Task: estimate the HSE06+D3 result for chalcopyrite-type ZnGeP$_2$.
Answer: lattice parameter a 5.406 angstrom and length of lattice vector c 10.609 angstrom
In experiments on ZnGeP2 (I-42d), a = 5.465, c = 10.771 Å (chalcopyrite).

Task: estimate the optB88-vdW result for Na$_2$Ti$_2$As$_2$O (#139).
Answer: lattice parameter a 4.057 angstrom and length of lattice vector c 15.232 angstrom
Experimentally, it has a = 4.07, c = 15.288 Å (anti-K2NiF4 type).

Q: What does PBE give for Heusler Co$_2$MnSi?
A: The lattice parameter a is 5.630 angstrom.
Experimentally, it has a = 5.654 Å (bulk).

Q: What does BEEF-vdW give for Rb2Cu2TiS4 (P42/mcm)?
A: The lattice parameter a is 5.692 angstrom and the length of lattice vector c is 13.513 angstrom.
When Rb2Cu2TiS4 (P42/mcm) is measured, a = 5.605, c = 13.154 Å (153 K, X-ray diffraction).

Q: What does LDA give for Tl2Hg3Se4 (C2/c)?
A: The lattice parameter a is 11.676 angstrom, the lattice constant b is 6.924 angstrom, the length of lattice vector c is 12.837 angstrom and the ∠(a, c) is 117.27 degrees.

Q: What does BLYP give for alpha-Ta$_2$C (#164)?
A: The lattice parameter a is 3.158 angstrom and the length of lattice vector c is 4.998 angstrom.
As measured, Ta2C (P-3m1) has a = 3.091 Å (α, hexagonal).

Q: What does B3LYP give for cubic Cs$_2$AgSbCl$_6$?
A: The lattice parameter a is 10.995 angstrom.
Measurements on Cs2AgSbCl6 (Fm-3m) find a = 10.664 Å (213 K, diffraction).

Q: What does r2SCAN give for CdSb (#61)?
A: The lattice parameter a is 6.560 angstrom, the lattice constant b is 8.311 angstrom and the length of lattice vector c is 8.646 angstrom.
As measured, CdSb (Pbca) has a = 6.471, b = 8.253, c = 8.526 Å (quoted from Almin, on the paper's own axes).

Task: estimate the r2SCAN result for InBr (#63).
Answer: lattice parameter a 4.576 angstrom, lattice constant b 12.423 angstrom and length of lattice vector c 4.579 angstrom
In experiments on InBr (Cmcm), a = 4.46, b = 12.39, c = 4.73 Å (diffraction, on the paper's own axes).

Task: estimate the PBE result for B1 SrSe.
Answer: lattice parameter a 6.296 angstrom
Experimentally, SrSe (Fm-3m) has a = 6.23 Å (cF8).

Task: estimate the PBEsol result for 1T-PtS$_2$ (#164).
Answer: lattice parameter a 3.570 angstrom and length of lattice vector c 4.798 angstrom
Experiment gives it a = 3.543, c = 5.039 Å (Cd(OH)2 type, 293 K, X-ray powder diffraction).

Task: estimate the HSEsol result for TlGaTe$_2$ (#140).
Answer: lattice parameter a 8.395 angstrom and length of lattice vector c 6.776 angstrom
When it is measured, a = 8.43, c = 6.858 Å (TlSe type, 298 K, X-ray powder diffraction).

Task: estimate the r2SCAN+rVV10 result for inverse spinel CoGa$_2$O$_4$ (#74).
Answer: lattice parameter a 5.755 angstrom, lattice constant b 5.911 angstrom and length of lattice vector c 8.344 angstrom

Task: estimate the B3LYP result for ferberite (FeWO$_4$).
Answer: lattice parameter a 4.787 angstrom, lattice constant b 5.784 angstrom, length of lattice vector c 5.028 angstrom and ∠(a, c) 89.73 degrees
As measured, it has a = 4.742, b = 5.716, c = 4.971 Å (single crystal, 300 K, single-crystal XRD, on the paper's own axes).

Task: estimate the PBE result for colquiriite-type LiSrAlF$_6$.
Answer: lattice parameter a 5.158 angstrom and length of lattice vector c 10.353 angstrom
In experiments on it, a = 5.084, c = 10.21 Å (LiCaAlF6 type).

Task: estimate the AM05 result for Ni$_3$S$_2$ (#155).
Answer: lattice parameter a 5.634 angstrom and length of lattice vector c 6.990 angstrom
In the lab, Ni3S2 (R32) shows a = 5.746, c = 7.134 Å (heazelwoodite, rhombohedral).